{"compound": "BaCaTi2O6", "space_group": "P4/mmm", "system": "+1.6% uniaxial strain along [110]", "method": "r2SCAN meta-GGA", "V/N [Å^3/atom]": 12.2}
{"compound": "C15 ZrV₂", "space_group": "Fd3̄m", "system": "-2.4% (001) biaxial strain", "method": "r2SCAN meta-GGA", "V/N [Å^3/atom]": 16.4, "experimental value": "unstrained ZrV2 (Fd-3m): volume 17.15 Å³/atom (diffraction)"}
{"compound": "hexagonal Nb1 O4 V1", "space_group": "P6̄m2", "method": "PBE+D3(BJ)", "V/N [Å^3/atom]": 11.4}
{"compound": "LiGaS2", "space_group": "Cm", "method": "PET-OMAD-S+D3(BJ) (machine-learned potential)", "V/N [Å^3/atom]": 18.8, "experimental value": "LiGaS2 (Pna21): volume 19.90 Å³/atom (diffraction)"}
{"compound": "monoclinic Al7 Co2 Ni5", "space_group": "P2/m", "system": "-1.2% (010) biaxial strain", "method": "DFT-LDA", "V/N [Å^3/atom]": 11.2}
{"compound": "Pb2SSe", "space_group": "R-3m", "system": "+1.5% biaxial strain in the (0001) plane", "method": "GGA-PBE", "V/N [Å^3/atom]": 29.5}
{"compound": "trigonal Ga2 In1 Mn3 Ni6", "space_group": "P3̄m1", "method": "MACE-MPA-0 (machine-learned potential)", "V/N [Å^3/atom]": 12.9}
{"compound": "Al3GaN4", "space_group": "Pm-3m", "system": "at 12 GPa", "method": "PET-OMat-S (machine-learned potential)", "V/N [Å^3/atom]": 8.4}